Computed values

vdW-DF-C09 run on CdZn3Sn2O8 (space group R-3m) finished: theoretical HOMO-LUMO gap = 0.364 eV
HSE06 hybrid DFT run on Mn4FeNi5 (101) (space group P4/mmm), 10.7 Å film finished: near-Fermi-level density of states (DOS, window half-width ≈ 0.2 eV) = 0.177 states/eV per atom, maximum local spin moment = 4.268 Bohr magnetons
optPBE-vdW run on Hf5Si3 (space group P63/mcm), substitutional Ru on the Si site (RuSi), 1 in 12 finished: energy of substitution = 1.29 eV
WC run on D022 NbAl3 finished: near-Fermi-level density of states (DOS, window half-width ≈ 0.4 eV) = 0.178 states/eV per atom
vdW-DF-cx run on AlBN2 (space group R3m), (11-20) surface, 8.5 Å film finished: electron affinity χ = 2.72 eV
HSE06 hybrid DFT run on In6P2As3Sb (space group P-4m2), neutral In vacancy (site 2 of 3), 24-atom cell, from the pure elements (remark: doubtful: it includes the strain energy of another functional's geometry) finished: ΔEf = 2.80 eV
r2SCAN meta-GGA run on InCuHfS3 (space group P21/m) finished: enthalpy of formation = -1.10 eV atom⁻¹
MVS run on Ag3AsO4 (space group P-43n), Al substituting for Ag, 8.33% Al finished: near-Fermi-level density of states (DOS, window half-width ≈ 0.4 eV) = 0.051 states/eV per atom
r2SCAN+D3(BJ)-ATM run on Cs2Ag2HfSe4 (space group C222), neutral Cs vacancy (VCs), 36-atom cell, from the pure elements (remark: doubtful: it includes the strain energy of another functional's geometry) finished: ΔEf = 3.65 eV
r2SCAN+D3(BJ) run on Sb4As2TeSe3 (space group Cm) finished: density ρ = 6.043 g/cm^3, mean nearest-neighbor separation = 2.613 Å, cell parameter a = 11.36 Å, b = 4.061 Å, unit-cell parameter c = 13.12 Å, conventional unit-cell parameter β = 114.6 deg
GGA-PBEsol run on Cd2Be4Se5S (space group P1) finished: enthalpy of formation = -0.71 eV atom⁻¹
MS-B86bl run on TaPt2S3Se3 (space group P3m1), neutral O interstitial (O_i), 36-atom cell, from the pure elements (remark: doubtful: it includes the strain energy of another functional's geometry) finished: ΔEf = -0.40 eV
GGA-PBEsol run on La2Os4GaCu3C2 (space group I4mm) (remark: doubtful: the cell and its end members may not have kept one structure) finished: ΔE_mix vs. P4/mmm LaOs2Ga2C and P4/mmm LaOs2Cu2C = -32.40 meV/atom
MACE-MPA-0 (machine-learned potential) run on ReSeTe (space group F-43m) finished: K0 = 80 GPa
HSE06+D3(BJ) run on 6R-TaSe2 (space group R3m), Bi substituting for Se (site 1 of 4), 1 in 16 finished: energy of substitution = 1.63 eV
GGA-PBEsol run on Zr4TeSe3 (space group Pmm2) finished: density ρ = 7.469 g/cm^3, mean nearest-neighbor separation = 2.732 Å, cell parameter a = 3.535 Å, b = 7.500 Å, unit-cell parameter c = 6.117 Å, average nearest-neighbor distance around Te (CN = 6) = 2.848 Å
rVV10 run on GeBi4Te7 (space group P-3m1), Br substituting for Te (site 3 of 4), 1 in 21 finished: energy of substitution = -0.42 eV
HSE06 hybrid DFT run on Ca2MgAsSb (space group Cmc21) finished: atomic volume = 28.0 Å³/atom
HSE06 hybrid DFT run on Ta3WMo (space group C2/m), (010) surface, 6.8 Å film finished: theoretical band gap = 0.00 eV
GGA-PBEsol run on PuCo2Si2 (space group Fmmm) finished: cell parameter a = 5.388 Å, b = 5.398 Å, unit-cell parameter c = 9.744 Å
GGA-PBEsol run on alpha-TeO2 (space group P41212) finished: cell parameter a = 4.812 Å, unit-cell parameter c = 7.455 Å, density ρ = 6.140 g/cm^3, average nearest-neighbor distance around Te (CN = 4) = 2.013 Å; vs experiment: a = 4.81, c = 7.613 Å (paratellurite, tetragonal), density 5.75 g/cm³
r2SCAN meta-GGA run on Ta2NbW3 (space group C2/m), substitutional Mo on the Ta site (MoTa) (site 2 of 3), 1 in 12 finished: energy of substitution = -0.08 eV
HSE12 run on wolframite-type MgMoO4, substitutional Ge on the O site (GeO) (next to 1 Mg and 2 Mo), 1 in 16 finished: theoretical widest band gap in the vicinity of the Fermi level = 2.168 eV, theoretical HOMO-LUMO gap = 2.168 eV, net spin magnetisation per cell = 2 Bohr magnetons, maximum local spin moment = 0.893 Bohr magnetons; vs experiment: MgMoO4 (C2/m): optical gap 4.97 eV (the energy at which the edge's Urbach tails converge, from 100 to 500 K, by optical absorption, on a single crystal)
HSE06 hybrid DFT run on BaMgAgGe2 (space group I-4m2) finished: near-Fermi-level density of states (DOS, window half-width ≈ 0.4 eV) = 0.240 states/eV per atom
HSEsol run on MgSbSe2I (100) (space group C2/m), 6.6 Å film finished: theoretical lowest direct band-gap energy E_dir = 1.548 eV
HSE06 hybrid DFT run on cubic KTaO3, substitutional As on the Ta site (AsTa), 25% As finished: theoretical widest band gap in the vicinity of the Fermi level = 3.395 eV, theoretical HOMO-LUMO gap = 3.395 eV; vs experiment: undoped KTaO3 (Pm-3m): band gap 3.6 eV (powder, diffuse reflectance absorption spectroscopy)
PET-OMAD-S (machine-learned potential) run on Cd3ZnSSe3 (space group Pm), neutral S vacancy (VS), 32-atom cell, from the pure elements finished: ΔEf = 2.70 eV
GGA-PBEsol run on KCuTe (space group P-6m2) finished: direction-averaged hole mass mh (harmonic mean) = 0.241 m_e, GH = 20.10 GPa, modulus of elasticity (Hill average) = 50.24 GPa, elastic tensor component C11 = 94.85 GPa, elastic tensor component C12 = 37.23 GPa
GGA-PBEsol run on Cu4Zn2Si2S6TeSe (space group Pm) finished: average nearest-neighbor distance around Te (CN = 4) = 2.505 Å, average nearest-neighbor distance around Se (CN = 4) = 2.369 Å
r2SCAN meta-GGA run on ZrPd2P2 (space group P-3m1), neutral P-on-Pd antisite, 30-atom cell, from the pure elements finished: ΔEf = 2.01 eV
r2SCAN meta-GGA run on In4AlP3Sb2 (space group I-4m2) finished: direction-averaged hole mass mh (harmonic mean) = 0.141 m_e
r2SCAN meta-GGA run on MgO (space group Fm-3m), As substituting for Mg, 1 in 27 finished: cell parameter a = 4.236 Å, ⟨dNN⟩ (dopant site, 6-fold coordination) = 2.260 Å, atomic volume change ΔΩ/Ω0 = 2.286 %